Simulation summary

[DFT (PBE)] FeTeS (P21/c, monoclinic), uniaxial strain ε = +1% along [010]: cell volume per atom = 17.4 Å³ per atom
[DFT (PBE)] PdNi3Si6 (R-3m): cell volume per atom = 13.7 Å³ per atom
[PET-MAD-S 1.6 (machine-learned potential)] PbGeSi4N8 (Pm, monoclinic): cell volume per atom = 11.8 Å³ per atom
[RPBE] AuAg (Pm): cell volume per atom = 18.7 Å³ per atom
[DFT (PBE)] L12 PtCu3: cell volume per atom = 13.0 Å³ per atom
[PET-MAD-S 1.6 (machine-learned potential)] Ga2AlAs3 (P3m1, trigonal), (0001) in-plane biaxial strain of +1.2%: cell volume per atom = 23.3 Å³ per atom
[DFT (PBEsol)] CuInSn2O6 (Pmm2, orthorhombic): cell volume per atom = 13.9 Å³ per atom
[DFT (PBEsol)] TlGa3AlSb5 (R3m, rhombohedral): cell volume per atom = 30.3 Å³ per atom
[rev-vdW-DF2] NbWS4 (P-6m2, hexagonal), (0001) in-plane biaxial strain of +0.8%: cell volume per atom = 18.8 Å³ per atom
[MACE-MPA-0 (machine-learned potential)] CoPtNi6 (P4/mmm, tetragonal): cell volume per atom = 11.6 Å³ per atom
[PET-OMAD-S (machine-learned potential)] Li3Sb (Fm-3m): cell volume per atom = 17.0 Å³ per atom; vs experiment: volume = 17.75 Å³/atom (diffraction)
[AM05] NbMoAs2 (P-6m2): cell volume per atom = 16.4 Å³ per atom